CuAu-ordered AlGaAs$_2$ was studied in GW (G0W0 from LDA), where its calculated band gap equals 1.28 eV. Within AM05, MnCo3Ni (space group R3m) (at 2 GPa) is found to have a net moment of 0.76 μB/atom. Within SevenNet-l3i5 (machine-learned potential), the Zn-Sn compound ZnSn$_3$ (space group P6$_3$/mmc, #194) is found to have a volume of 25.5 Å³/atom. WSSe (space group P$\bar{3}$m1, #164) was studied in LDA, where its calculated smallest direct gap equals 1.752 eV. Experiment gives WSSe (alloy, P63/mmc) an optical gap of 1.77 eV (1 layer, micro-photoluminescence peak). Within PBEsol, NiAs-type CrSb (under 5 GPa pressure) is found to have a volume of 18.4 Å³/atom. Measurements on CrSb (P63/mmc) at ambient pressure find a volume of 19.88 Å³/atom (diffraction). Within PBE, the Fe-Co-Pt compound Fe$_6$CoPt (space group P4/mmm, #123) (under uniaxial strain of -1.2% in the [110] direction) is found to have a lattice constant a of 4.095 Å, a lattice constant c of 5.859 Å, a density of 9.958 g/cm³, a mean distance to the nearest neighbour of 2.496 Å, a shortest distance from Co to its first shell of neighbours of 2.473 Å and a longest distance from Co to its first shell of neighbours of 2.473 Å. Within PBE, alpha-GeTe (space group R3m) (+2% biaxial strain in the (0001) plane, other dimensions held) is found to have an energy relative to the unstrained cell of 7.126 meV/atom and a mean in-plane stress, positive in tension of 1.899 GPa. the nickel tin antimonide Ni$_3$Sn$_2$Sb$_2$ (space group C2/m, #12) ((001) in-plane biaxial strain of +1%) was studied in PET-OMat-S (machine-learned potential), where its volume equals 18.6 Å³/atom. Within MACE-MPA-0 (machine-learned potential), the Cu-Co-Sn compound Cu$_5$CoSn$_2$ (space group Pmm2, #25) is found to have a lowest optical phonon at the zone centre (negative if imaginary) of 79.68 cm⁻¹. Within PBE, the Fe-Ni-Zn compound Fe$_3$Ni$_5$Zn$_2$ (space group P4/mmm, #123) ((001) in-plane biaxial strain of +0.75%) is found to have a strain normal to the (001) plane of -0.888 %. TiSiC$_2$ (space group P3m1, #156) (under 9 GPa pressure) was studied in PBE (remark: without LO-TO splitting), where its top optical phonon equals 834 cm-1. Within LDA, the lead mercury selenide Pb$_2$HgSe$_3$ (space group P$\bar{3}$m1, #164) is found to have an energy of formation of -0.37 eV/atom. Within r²SCAN, the indium arsenide InAs (space group Fm$\bar{3}$m, #225) (with the lattice vectors of InSb) is found to have a density of states within about 0.2 eV of the Fermi level of 0.715 states/eV per atom and a mean Fermi velocity of 7.040 10⁵ m/s. Within PBE, Tl$_2$As$_2$HfS$_6$ (space group P$\bar{3}$, #147) is found to have an elastic constant C13 of 14.08 GPa, an elastic constant C33 of 27.27 GPa, an elastic constant C44 of 9.26 GPa, a Poisson's ratio (Hill average) of 0.285, a longitudinal speed of sound in a polycrystal of 2.932 km/s and a transverse speed of sound in a polycrystal of 1.608 km/s. GeHf$_5$N$_8$ (space group F$\bar{4}$3m, #216) was studied in PBE (remark: doubtful: it includes the strain energy of another functional's geometry), where its energy of formation equals -1.45 eV/atom. the scandium aluminum oxide ScAlO$_3$ (space group Imma, #74) was studied in PBEsol, where its volume equals 9.5 Å³/atom. As measured, ScAlO3 (Pnma) has a volume of 9.30 Å³/atom (283 K, diffraction).